InGaN2 [P3m1, trigonal], at p = 1.5 GPa by r²SCAN => V/N 13.4 Å3/atom
InAlN2 [R-3m, rhombohedral], at p = 10 GPa by SCAN => V/N 10.0 Å3/atom
Sr2In3Sn [Cm, monoclinic] by PBEsol => V/N 29.2 Å3/atom
Cd2GeSiAs2P2 [C2, monoclinic] by PBEsol => V/N 22.8 Å3/atom
Mg3Hf3Cu3Zn2In [Imm2, orthorhombic] by PET-MAD-S 1.6 (machine-learned potential) => V/N 16.9 Å3/atom
MgTi2Ir [Fm-3m, cubic] by r2SCAN+SOC => V/N 15.9 Å3/atom
Cd2Mg5Te7 [R3m, rhombohedral] by MACE-MPA-0+D3(BJ) (machine-learned potential) => V/N 33.5 Å3/atom
BaSr3Ni4Si4 [I4mm, tetragonal], at p = 4 GPa by PET-MAD-S 1.6 (machine-learned potential) => V/N 20.1 Å3/atom
antifluorite Rb2O [Fm-3m] by r²SCAN => V/N 25.7 Å3/atom; vs experimental value: volume = 25.52 Å³/atom (diffraction)
VPd7 [I4/mmm, tetragonal] by r²SCAN => V/N 14.6 Å3/atom
MgGe2S2Se [Immm, orthorhombic] by HSE06 => V/N 20.0 Å3/atom
Sr2Cu2Ag [Immm, orthorhombic] by PET-OMAD-S (machine-learned potential) => V/N 23.1 Å3/atom